Calculated properties

We ran DFT (r2SCAN) on hcp Ir (P63/mmc) (+2% biaxial strain in the (0001) plane) and found that its cell volume per atom is 14.7 A^3/atom. In the lab, unstrained Ir (Fm-3m) shows a volume of 14.15 Å³/atom (diffraction). When PtSb2 (P-3m1) is calculated with DFT-LDA, the cell volume per atom is 22.9 A^3/atom. Experimentally, PtSb2 (Pa-3) has a volume of 22.28 Å³/atom (diffraction). When Mo3Ta (Pm-3m) is calculated with DFT (PBE), the cell volume per atom is 16.7 A^3/atom. We ran PET-OMat-S+D3(BJ) (machine-learned potential) on Ga3NO3 (R-3m) and found that its cell volume per atom is 10.5 A^3/atom. We ran DFT (PBE) on Fe2KSe2 (I4/mmm) (under 1.5 GPa) (remark: doubtful) and found that its cell volume per atom is 19.1 A^3/atom. When LaYIn2O6 (P3m1) is calculated with MACE-MPA-0 (machine-learned potential), the cell volume per atom is 14.0 A^3/atom. We ran MEAM (force field) on rock-salt NbC (Fm-3m) (under 3 GPa) and found that its cell volume per atom is 11.8 A^3/atom. Experiment gives NbC (Fm-3m) at ambient pressure a volume of 11.16 Å³/atom (diffraction). We ran PET-OMat-S (machine-learned potential) on ZrHfO4 (P21212) and found that its cell volume per atom is 12.6 A^3/atom.